Simulation summary

1. LiGaSe2 in P-4m2: PBEsol+SOC conduction-band effective mass 0.16 mₑ
2. K2PtF4Cl2 in I4/mmm: DFT-LDA theoretical smallest valence-to-conduction band gap at the same k-point 1.522 eV
3. tin oxide Sn2O3 in P2_1/c, -1.5% biaxial strain in the (001) plane: RS-DDH theoretical Eg 2.32 eV
4. Rh7Ga intermetallic in Fm-3m, +0.8% uniaxial strain along [001]: PET-MAD-S 1.6 (machine-learned potential) average volume per atom 13.7 Å³ per atom
5. gallium aluminum nitride GaAlN2 in R3m, +1% uniaxial strain along [11-20]: PBEsol on HSE06 bands + SOC μn (⊥ stress, avg., 300 K) 1413 cm² V⁻¹ s⁻¹, p-type carrier mobility at room temperature (orientational average) 85.89 cm² V⁻¹ s⁻¹, hole mobility parallel to the applied stress at room temperature 59.40 cm² V⁻¹ s⁻¹, average hole mobility perpendicular to the stress at room temperature 99.13 cm² V⁻¹ s⁻¹ [measured: Al0.5Ga0.5N (alloy, P63mc): electron mobility 33.6 cm²/(V s) (film, doped, 1.4e+18 carriers per cm³, 295 K, Hall mobility, van der Pauw Hall effect); Al0.5Ga0.5N (alloy, wurtzite, P63mc): hole mobility 2.7 cm²/(V s) (film, 2.2e+17 carriers per cm³, p-type, Mg-doped, on AlN/sapphire template)]
6. Fe2PtPd intermetallic in P4/mmm, +0.8% biaxial strain in the (001) plane: SevenNet-l3i5 (machine-learned potential) strain energy 1.068 meV atom⁻¹, average in-plane stress (tensile positive) 1.483 GPa
7. magnesium cadmium telluride MgCd3Te4 in I-42m: r²SCAN formation enthalpy -0.69 eV atom⁻¹
8. Ge3Si5 in P-4m2, +3.6% biaxial strain in the (110) plane: GGA-PBEsol lattice strain perpendicular to the (110) planes -3.043 %
9. vanadium molybdenum fluoride VMoF6 in R-3, +1.5% uniaxial strain along [11-20]: HSE softest optical mode frequency at q = 0 (negative if unstable) 94.96 cm⁻¹
10. Zr2AgCu intermetallic in P4/mmm: r²SCAN formation enthalpy -0.03 eV atom⁻¹
11. gold tin antimonide AuSn2Sb in R-3m: AM05 average volume per atom 25.1 Å³ per atom
12. Al2CO in R-3m, +2.25% biaxial strain in the (10-10) plane: r²SCAN strain energy 13.13 meV atom⁻¹, average in-plane stress (tensile positive) 9.283 GPa
13. lithium yttrium lutetium fluoride LiYLuF7 in Amm2: AM05 (remark: doubtful) hole eff. mass (directional harmonic avg.) 3.264 mₑ
14. SnSi4C in Imm2, at 8 GPa: GGA-PBEsol (remark: without LO-TO splitting) highest phonon wavenumber at q = 0 (without LO–TO splitting) 613 cm⁻¹
15. In4Al3Sb4As3 in R3m: r²SCAN average volume per atom 29.7 Å³ per atom
16. hafnium zirconium titanium oxide HfZr2TiO8 in P-42m, -1% biaxial strain in the (100) plane: GGA-PBEsol average volume per atom 10.6 Å³ per atom